Within DFT (r2SCAN), the (010) surface of orthorhombic PtSi (Pnma) (9.0 Å film) is found to have an E_vac − EF of 5.0 eV. Experiment gives PtSi (Pnma) a work function of 4.97 eV.
Within optB86b-vdW, a two-dimensional (2D) nanosheet of orthorhombic ordered W0.5Mo0.5Te2 (Pmn21) (2 layers) is found to have an E_vac − EF of 4.6 eV.
Within DFT (PBE), a (100)-oriented tetragonal CoPdNi surface (I4mm) (5.3 Å film) is found to have an E_vac − EF of 4.6 eV.
Within DFT (r2SCAN), a two-dimensional (2D) nanosheet of NbWTe4 (under +3% of biaxial strain in its plane) is found to have an E_vac − EF of 5.1 eV.
Within r2SCAN+rVV10, a (11-20)-oriented trigonal TaWC surface (P3m1) (4.6 Å film) is found to have an E_vac − EF of 3.9 eV.
A (10-10) film of PdCrSb2 (about 7 Å thick, with As for the outermost Sb) was studied in DFT (PBE), where its E_vac − EF equals 4.8 eV.
Within optB88-vdW, a (10-10)-oriented delta′-niobium nitride surface (P63/mmc) (5.2 Å film) is found to have an E_vac − EF of 3.7 eV. When NbN (phase not stated) is measured, the work function is 3.92 eV.
Within RPBE, a (001)-oriented simple cubic germanium surface (10.8 Å film) is found to have an E_vac − EF of 3.9 eV. As measured, Ge (diamond, Fd-3m) has a work function of 4.7 eV ((001) face, UPS).
a (100)-oriented orthorhombic WIrO4 surface (Cmmm) (13.1 Å film) was studied in DFT (r2SCAN), where its E_vac − EF equals 5.9 eV.
a (010)-oriented monoclinic CuIn2 surface (C2/m) (8.6 Å film) was studied in optB86b-vdW, where its E_vac − EF equals 4.2 eV.
Within HSEsol, a (001)-oriented slab of BaAgO2 (about 9 Å thick (on the ordered crystal's own axes), with Rb for the outermost Ba) is found to have an E_vac − EF of 5.3 eV.
The (001) surface of bcc Fe (Im-3m) (5.7 Å film) was studied in DFT (r2SCAN), where its E_vac − EF equals 3.8 eV. In the lab, the (001) surface of Fe (Im-3m) shows a work function of 4.67 eV ((001) face).